Experimentally, unstrained VBO3 (R-3c) has a volume of 8.64 Å³/atom (diffraction). Within DFT-PBEsol, calcite-type VBO₃ (-1.2% isotropic strain within the (0001) plane) is found to have an average volume per atom of 9 Å³/atom.
When Ge (Fd-3m) is measured, the volume is 22.63 Å³/atom (diffraction). hcp Ge (space group #194) was studied in GFN1-xTB (tight binding), where its average volume per atom equals 18 Å³/atom.
Within DFT-PBE, cubic ordered SrZr₀.₅Ti₀.₅O₃ (space group #225) is found to have an average volume per atom of 13 Å³/atom.
trigonal Hf2 S8 V1 Zr1 (space group #164) was studied in PBE+D3(BJ), where its average volume per atom equals 20 Å³/atom.
Within DFT-r2SCAN, Ba3HfSn2O9 (space group P4/mmm) is found to have an average volume per atom of 14 Å³/atom.
Within PET-MAD-S 1.6 (machine-learned potential), monoclinic Ge2 Mo1 Nb1 Si6 W2 (space group #6) (-1% isotropic strain within the (001) plane) is found to have an average volume per atom of 14 Å³/atom.
Ti4HfCN4 (space group R3m) (-0.75% biaxial strain in the (0001) plane) was studied in GFN1-xTB (tight binding), where its average volume per atom equals 9 Å³/atom.
orthorhombic S2 Sn1 Ta1 Te2 (space group #44) was studied in DFT-PBEsol, where its average volume per atom equals 28 Å³/atom.
Within DFT-PBEsol, cubic Mg1 Ni1 O8 Ti4 (space group #216) is found to have an average volume per atom of 11 Å³/atom.
Within DFT-PBE, tetragonal Al2 Cu1 Ir1 (space group #123) is found to have an average volume per atom of 14 Å³/atom.
hexagonal Ge2 Sn1 (space group #191) was studied in MACE-MPA-0 (machine-learned potential), where its average volume per atom equals 22 Å³/atom.
In the lab, TaNi3 (Pmmn) shows a volume of 12.34 Å³/atom (diffraction). Within PET-OMat-S (machine-learned potential), D0a TaNi₃ is found to have an average volume per atom of 12 Å³/atom.
Within DFT (LDA), MnFePtNi (space group Cmmm) (at 4.5 GPa) is found to have an average volume per atom of 11 Å³/atom.
Within WC, Cs2PdI6 (space group Fm-3m) is found to have an average volume per atom of 38 Å³/atom.
Within rigid-ion Morse (force field), tetragonal O6 Sn1 Sr2 Ti1 (space group #87) (remark: doubtful) is found to have an average volume per atom of 13 Å³/atom.
Within DFT-PBE, monoclinic Al5 Cu3 Fe1 Ni1 (space group #8) is found to have an average volume per atom of 14 Å³/atom.